| crystal | symmetry | system | functional | remark | highest phonon wavenumber at q = 0 (without LO–TO splitting) [cm⁻¹] | observed |
|---|---|---|---|---|---|---|
| Li2O (lithium oxide) | P42/mnm | - | DFT-LDA | without LO-TO splitting | 726 | Li2O (antifluorite, Fm-3m): highest zone-centre phonon = 520 cm⁻¹ (powder, Raman spectroscopy) |
| Pb3Sn3SeS5 | Cm | +0.75% (100) biaxial strain | HSE | without LO-TO splitting | 240 | - |
| LaPdNiP2 (lanthanum palladium nickel phosphide) | I-4m2 | - | MACE-MPA-0 (machine-learned potential) | without LO-TO splitting | 329 | - |
| ordered VW0.5Mo0.5 | Fm-3m | under 3 GPa pressure | HSE | without LO-TO splitting | 307 | - |
| In2Te (indium telluride) | Cmcm | - | PET-OMAD-S (machine-learned potential) | without LO-TO splitting | 115 | - |
| TiV2SiC4 | P3m1 | - | GGA-PBEsol | doubtful; without LO-TO splitting | 720 | - |
| Ag-Pd compound Ag3Pd | Pm-3m | - | rev-vdW-DF2 | without LO-TO splitting | 184 | - |
| TiTe3 (titanium telluride) | P21/m | under 8 GPa pressure | r2SCAN+D3(BJ) | without LO-TO splitting | 292 | - |
| GaIn3N3As | P3m1 | - | PET-OMAD-S (machine-learned potential) | without LO-TO splitting | 577 | - |
| La-Ti-Zn compound LaTi2Zn4 | I4/mmm | - | PET-OMat-S (machine-learned potential) | without LO-TO splitting | 238 | - |
| Ag2SnSeTe2 | Cmc21 | - | GGA-PBEsol | without LO-TO splitting | 193 | - |
| InGa2Al2As5 | I-4m2 | -3% uniaxial strain along [110] | GGA-PBEsol | without LO-TO splitting | 380 | - |
| InGa3Al2P6 (indium gallium aluminum phosphide) | P3m1 | - | GGA-PBEsol | without LO-TO splitting | 452 | - |
| Ba2V3O9 (barium vanadium oxide) | P21 | -1% (001) biaxial strain | GGA-PBEsol | without LO-TO splitting | 918 | - |
| In5P2AsSb2 | R3m | - | MACE-MPA-0 (machine-learned potential) | without LO-TO splitting | 310 | - |
| Sc3Tl2InSe6 (scandium thallium indium selenide) | C2/m | - | PET-MAD-S 1.6 (machine-learned potential) | without LO-TO splitting | 268 | - |
| ordered Ca2Si0.5Ge0.5 | R-3m | - | r²SCAN | without LO-TO splitting | 237 | - |
| CaAuMnSi2 (calcium gold manganese silicide) | I-4m2 | - | N12 | without LO-TO splitting | 400 | - |
| NbRh2 | Fd-3m | - | SG4 | without LO-TO splitting | 360 | - |
| ordered In0.625Al0.375As | Cm | - | GGA-PBEsol | without LO-TO splitting | 349 | - |
| Ti-Mo-Ni-Al compound TiMoNiAl | F-43m | - | optB88-vdW | without LO-TO splitting | 307 | - |
| Ir-Zn compound Ir3Zn | I4/mmm | - | GGA-PBEsol | without LO-TO splitting | 226 | - |
| Cd2Sc3InO8 | R-3m | -3.6% biaxial strain in the (0001) plane, other dimensions held | r²SCAN | without LO-TO splitting | 692 | - |
| Ni2PdS4 | Cmmm | at 12 GPa | r²SCAN | without LO-TO splitting | 342 | - |